Calculations on a Te atom occupying a Br lattice site (Te_Br) (site 1 of 2) in Na2AgSbBr6 (R3) (site fraction 1/24) with DD-RSH-CAM yield a theoretical widest gap near the Fermi level of 1.647 eV, a net spin moment of the cell of 1 μB and a largest spin moment on one atom of 0.582 μB. With PBEsol, we obtain for RbZnI3 (C2/m) a theoretical widest gap near the Fermi level of 2.949 eV and a theoretical gap between filled and empty levels of 2.949 eV. With HSE06, we obtain for a Br atom occupying a Cl lattice site (Br_Cl) in Fr2PtCl6 (Fm-3m) (site fraction 1/24) a theoretical widest gap near the Fermi level of 3.218 eV and a theoretical gap between filled and empty levels of 3.218 eV. With HSE06, we obtain for cubic Hf3N4 (I-43d) a theoretical widest gap near the Fermi level of 2.011 eV and a theoretical gap between filled and empty levels of 2.011 eV. In experiments on it, the band gap is 2.05 eV (soft X-ray absorption and emission spectroscopy).